When InAl3Sb4 (P3m1) is calculated with AM05, the average volume per atom is 30.8 Å^3/atom.
We ran PBEsol on rubidium hydrosulfide (Cmcm, no. 63) and found that its average volume per atom is 24.8 Å^3/atom.
Measurements on NbAs (I41md) find a volume of 17.39 Å³/atom (diffraction). When niobium arsenide (I41md, no. 109) is calculated with PET-MAD-S 1.6 (machine-learned potential), the average volume per atom is 17.6 Å^3/atom.
When Al2Ru5Ta2Ti (P4/mmm, no. 123) is calculated with SOGGA, the formation enthalpy is -0.61 eV per atom.
When LaO4Y (P1, no. 1) (+4.5% biaxial strain in the (010) plane) is calculated with r2SCAN+rVV10, the average volume per atom is 14.8 Å^3/atom.
We ran rVV10 on S5Se3V4 (Cm, no. 8) and found that its formation enthalpy is -0.85 eV per atom.
We ran MACE-MPA-0 (machine-learned potential) on Cd3MgSTe3 (P3m1, no. 156) and found that its wavenumber of the lowest-lying optical phonon at the Brillouin zone centre (negative if imaginary) is 22.58 cm⁻¹.
When BeGe2P4Pb (I-4, no. 82) is calculated with MACE-MPA-0 (machine-learned potential), the C11 is 72.64 GPa, the C12 is 44.58 GPa, the C13 is 53.55 GPa, the C33 is 73.49 GPa and the C44 is 11.81 GPa.
When Ga3YZn (I4mm, no. 107) is calculated with PBEsol, the incompressibility is 82 GPa.
We ran SevenNet-l3i5 (machine-learned potential) on purple plague (AuAl2) (+2.4% biaxial strain in the (001) plane, other dimensions held) (remark: without LO-TO splitting) and found that its ω_max(Γ) is 211 cm⁻¹.
We ran PET-OMAD-S (machine-learned potential) on C2IKN2 (C2/m, no. 12) and found that its average volume per atom is 25.1 Å^3/atom.
We ran LDA on LiSTl (P4/nmm, no. 129) and found that its harmonic mean of the directional hole effective masses is 0.466 m₀.
When GaLaNi2 (P63/mmc, no. 194) is calculated with LDA, the electronic DOS in a window of about ±0.2 eV centered on the Fermi energy is 0.738 states/eV per atom.
We ran PBEsol on BaGe2Ni2O7 (I4/mmm, no. 139) (remark: not the ground state) and found that its wavenumber of the lowest-lying optical phonon at the Brillouin zone centre (negative if imaginary) is 104.2 cm⁻¹.
When AsCsRb2 (Fm-3m, no. 225) is calculated with PET-OMAD-S (machine-learned potential), the wavenumber of the lowest-lying optical phonon at the Brillouin zone centre (negative if imaginary) is 51.73 cm⁻¹.
When LiNaS4Ta2 (P-3m1, no. 164) (-1.5% biaxial strain in the (0001) plane) is calculated with HSE06, the calculated E_gap is 1.09 eV.
We ran r2SCAN on Ag3In2Sr (P6/mmm, no. 191) and found that its average volume per atom is 23.5 Å^3/atom.
When La4Se3S3 (Pmc21) is calculated with LAK (remark: doubtful: it includes the strain energy of another functional's geometry), the formation enthalpy is -2.41 eV per atom.
When HfNTa2 (P4/nmm, no. 129) is calculated with r2SCAN, the average volume per atom is 15.1 Å^3/atom.
We ran rVV10 on Mn5Pt (Cmmm, no. 65) (remark: doubtful: it includes the strain energy of another functional's geometry) and found that its formation enthalpy is 0.02 eV per atom.
We ran PBEsol on BiK2Na (F-43m, no. 216) and found that its incompressibility is 15 GPa.
We ran HSE06+D3 on AuPS2 (Cm) (+2.4% uniaxial strain along [001]) and found that its cell parameter a is 11.56 Å, its cell length b is 3.561 Å, its c is 4.415 Å, its crystal density is 5.447 g cm⁻³, its nearest-neighbor distance averaged over all atoms is 2.081 Å and its shortest bond length from S to its first coordination sphere is 1.924 Å.
When aluminum arsenate (F-43m, no. 216) is calculated with PBEsol (remark: doubtful), the harmonic mean of the directional hole effective masses is 1.760 m₀.
We ran WC on AlI4LiNa2 (I4/mmm, no. 139) and found that its incompressibility is 19 GPa.
When MgSSeZn (P63mc, no. 186) (at 2 GPa) is calculated with HSE06, the calculated minimum direct band gap is 3.247 eV.
Experimentally, LiH (Fm-3m) has a static permittivity of 12.9 (298 K, 7Li isotope). We ran r2SCAN+D4 on lithium hydride (R3m, no. 160) and found that its static εr is 12.8.
We ran DD-PBE0 on F6InThTl (P-6, no. 174) and found that its calculated minimum direct band gap is 4.342 eV.
When NbO10P2Sb (P4mm, no. 99) is calculated with r2SCAN, the formation enthalpy is -2.28 eV per atom.
We ran AM05 on Cr2MnMo3V6 (Cmmm, no. 65) (+2.4% uniaxial strain along [010], other dimensions held) and found that its electronic DOS in a window of about ±0.4 eV centered on the Fermi energy is 0.828 states/eV per atom.
When Al4AsB2P5 (P3m1, no. 156) (+0.75% biaxial strain in the (0001) plane) is calculated with CHGNet 0.3.0 (machine-learned potential) (remark: without LO-TO splitting), the ω_max(Γ) is 669 cm⁻¹.
We ran PET-OMat-S (machine-learned potential) on Cd3MoN4 (Pmn21, no. 31) and found that its formation enthalpy is 0.03 eV per atom.
When Al2Co2Ta (Fmmm, no. 69) is calculated with HSE06, the electronic DOS in a window of about ±0.4 eV centered on the Fermi energy is 0.278 states/eV per atom, the spin polarization ratio near the Fermi energy is -11.40 % and the maximum site-projected spin moment is 1.812 μB.